crystal & space group & functional & result & expt. \\
\hline
tetragonal YOF & P4/nmm & optB86b-vdW & ΔE$_f$ -4.07 eV/atom & YOF (R-3m): formation enthalpy = -1235 kJ/mol (powder, 298 K, oxide melt drop solution calorimetry) \\
GaSnSbO$_6$ & P312 & a calculation of effective masses (r2SCAN on HSE06's structure, without spin-orbit coupling) & minimum eigenvalue of the hole effective-mass tensor 1.80 m₀; largest principal effective mass of holes 22.37 m₀; vertical energy spacing from the valence band edge to the next band below 0.42 eV; r2SCAN minimum direct CB1–CB2 splitting near the CBM 5.00 eV; minimum energy spacing between the highest and second-highest valence bands near the band edge 0.00 eV & - \\
ordered Cd$_{0.5}$Zn$_{0.5}$Te & R3m & r2SCAN+rVV10 & frequency of the lowest Γ-point optical mode 33 cm^-1; phonon ω$_{max}$ 195 cm^-1 & - \\
Pt$_2$Ga$_3$ & P$\bar{3}$m1 & optB86b-vdW & ΔE$_f$ -0.57 eV/atom & - \\